Computed values

PET-OMat-S (machine-learned potential) predicts that ZrTiN2 (space group P4/mmm) (remark: without LO-TO splitting) has a maximum zone-center phonon frequency (no LO-TO splitting) of 537 cm^-1. PBEsol predicts that Fe2CoNi (space group #10) has a magnetic moment of 1.86 Bohr magnetons per atom. HSE06@PBE gives ordered AlP0.8As0.2 (space group #44) (-2% [100] uniaxial strain) a computed direct band gap of 1.992 eV. PW91 gives LaCu2Si (space group #166) a ΔE_f of -0.39 eV/atom. PBE gives orthorhombic copper germanium selenide (space group #44) (-0.5% (001) biaxial strain) an atomic volume of 22.4 Å^3/atom. Measurements on unstrained Cu2GeSe3 (Cc) find a volume of 21.48 Å³/atom (293 K, diffraction). HSE06@PBE predicts that LuInTa2O8 (space group #3) (+1.5% (001) biaxial strain) has a computed VBM–CBM gap of 5.43 eV. AM05 predicts that Pb2HfRuO6 (space group #107) has a magnetic moment of 0.20 Bohr magnetons per atom. PBEsol predicts that HfTeF2 (space group #123) (-1% (001) biaxial strain) has a unit-cell parameter c of 5.478 angstrom, a crystallographic density D_x of 6.318 g cm⁻³, a mean nearest-neighbour (NN) spacing of 2.208 angstrom, a minimum distance from Hf to its nearest neighbors of 2.032 angstrom, a distance from hafnium to the furthest atom in its first coordination sphere of 2.032 angstrom and a strain perpendicular to the (001) plane of 0.105 %. GLLB-SC predicts that B2Te3 (space group R-3c) has an electron effective mass of 0.24 m_0. PBE predicts that cubic strontium stannate (space group #221) has a computed VBM–CBM gap of 1.02 eV. Measurements on SrSnO3 (Pnma) find an optical gap of 3.88 eV (298 K, direct allowed transition, undoped, UV-visible absorption). mBJ predicts that K2S (potassium sulfide) (space group #62) (lattice parameters set to Rb2S values) has an electron effective mass of 0.48 m_0. GW (G0W0 from PBE) gives ordered AlP0.5Sb0.5 (space group #160) (+0.5% (0001) biaxial strain) a computed VBM–CBM gap of 1.11 eV. revTPSS gives In4GaAs2Sb3 (space group #160) a computed VBM–CBM gap of 0.00 eV. r²SCAN gives Zr6CN3 (space group #146) (+2.25% [0001] uniaxial strain) a unit cell dimension a of 5.645 angstrom, a unit-cell parameter c of 16.19 angstrom, a crystallographic density D_x of 6.706 g cm⁻³, a mean nearest-neighbour (NN) spacing of 2.287 angstrom, a minimum distance from C to its nearest neighbors of 2.299 angstrom and a distance from carbon to the furthest atom in its first coordination sphere of 2.332 angstrom. PBEsol gives rock-salt SnAs (space group Fm-3m) an electronic density of states near the Fermi level (within about 0.2 eV) of 0.306 states/eV per atom and a mean Fermi velocity ⟨v_F⟩ of 15.28 10⁵ m/s. r²SCAN+rVV10 gives Be3CdO4 (space group I-42m) (on the lattice of Be3ZnO4) an arithmetic mean of the Voigt and Reuss shear moduli of 82.49 GPa, a VRH Young's modulus of 224.6 GPa, a stiffness matrix element C11 of 374.3 GPa, a stiffness matrix element C12 of 243.8 GPa and a stiffness matrix element C13 of 226.5 GPa.